DFT results

W (space group Im-3m); DFT (PBEsol); elastic stiffness coefficient c44 152.1 GPa; Voigt-Reuss-Hill Poisson ratio ν_VRH 0.292; polycrystalline P-wave velocity 5.256 km s⁻¹; transverse acoustic velocity v_T in polycrystalline form 2.848 km s⁻¹; Debye characteristic temperature from elastic data 377.8 K; vs measured: C44 = 160.7 GPa (single crystal, 298 K), Poisson's ratio = 0.28 (polycrystal, 295 K), longitudinal speed of sound = 5220 m/s (298 K, annealed), transverse speed of sound = 2.89 km/s (polycrystal, 295 K), Debye temperature = 310 K (bcc, 298 K)
ScNiSb (space group F-43m), on the lattice of YNiSb; DFT (PBEsol); highest spin magnetic moment among all atomic sites 0.000 μB
cubic HfO2 (space group Fm-3m); SCAN (remark: doubtful: it includes the strain energy of another functional's geometry); energy difference ΔE with respect to the P21/c phase 89.43 meV/atom
cubic spinel CoFe2O4; PBE+U; highest spin magnetic moment among all atomic sites 4.280 μB
Ba3ZrSn2O9 (space group P4/mmm), at the lattice parameters of Ba3ZrTi2O9; r2SCAN meta-GGA; theoretical minimum direct band gap 3.407 eV
PtNiCu2 (space group R-3m); MACE-MPA-0 (machine-learned potential); elastic stiffness coefficient c44 53.61 GPa; Voigt-Reuss-Hill Poisson ratio ν_VRH 0.329; polycrystalline P-wave velocity 4.574 km s⁻¹; transverse acoustic velocity v_T in polycrystalline form 2.309 km s⁻¹; Debye characteristic temperature from elastic data 328.7 K
CdI2, two-dimensional (2D) nanosheet; DFT (PBE); E_vac − E_VBM 6.4 eV
Co8SiGe3 (space group P-6m2); r2SCAN meta-GGA; cell volume per atom 11 Å³/atom
WMoS2Te2, two-dimensional (2D) nanosheet; DFT-LDA; electron affinity 4.1 eV
Eu3GaO (space group Pm-3m); PW91; highest spin magnetic moment among all atomic sites 7.228 μB
SiSe2 (space group P42/mnm); DFT (PBE); theoretical E_g 0.0 eV; vs measured: SiSe2 (phase not stated): band gap = 2.4 eV
MoZrN2 (space group P-6m2); WC; theoretical E_g 0.0 eV
CdCr2S4 thiospinel; SevenNet-l3i5 (machine-learned potential); K_0 77 GPa
Cs3HI2 (space group P4/mmm); HSE06@PBE; theoretical minimum direct band gap 3.929 eV
TiCo6Ge6 (space group P6/mmm), (0001) in-plane biaxial strain of -4.5%; DFT (PBEsol); theoretical E_g 0.0 eV
Cd3Zn3P4 (space group P-42m); DFT (PBE) (remark: doubtful); electronic density of states near the Fermi level (within about 0.2 eV) 0.112 states/eV per atom
MnTe (space group P63/mmc), at 6 GPa; DFT (PBE) (remark: doubtful); electronic density of states near the Fermi level (within about 0.2 eV) 0.559 states/eV per atom
half-Heusler HfNiSi, (001) in-plane biaxial strain of -3%; DFT (PBEsol); lowest Γ-point phonon frequency excluding acoustic modes (imaginary reported as negative) 249.0 cm-1
AlInPAs (space group R3m); r2SCAN meta-GGA; m_h* (harmonic average over directions) 0.219 m0
SnSiC2 (space group P-4m2), +1.6% uniaxial strain along [100], other dimensions held; HSE06 hybrid DFT; theoretical minimum direct band gap 2.591 eV
PbFCl-type CaFCl; DFT (PBEsol) (remark: without LO-TO splitting); highest optical phonon frequency at Γ 339 cm-1
alpha-Fe; DFT (PBEsol); elastic stiffness coefficient c12 175.6 GPa; elastic stiffness coefficient c44 132.1 GPa; highest spin magnetic moment among all atomic sites 2.136 μB; Voigt-Reuss-Hill Poisson ratio ν_VRH 0.299; polycrystalline P-wave velocity 6.562 km s⁻¹; transverse acoustic velocity v_T in polycrystalline form 3.515 km s⁻¹; vs measured: C12 = 141 GPa (α, single crystal), C44 = 117 GPa (single crystal, 298 K), ordered moment = 2.18 μB (for Fe, net of 3d and 4s parts, neutron diffraction), Poisson's ratio = 0.28 (α, bcc), longitudinal speed of sound = 5.85 km/s (293 K, isotropic solid), transverse speed of sound = 3.22 km/s (soft iron)
Si5Ge4Sn (space group R3m), under biaxial strain of +1.6% in the (0001) plane, other dimensions fixed; PET-OMAD-S (machine-learned potential); E_strain 5.961 meV/atom; direction-averaged in-plane stress σ_ip (positive for tension) 2.587 GPa
La2TaNbO8 (space group C2), -0.75% biaxial strain in the (100) plane; HSE06@PBE; theoretical E_g 5.7 eV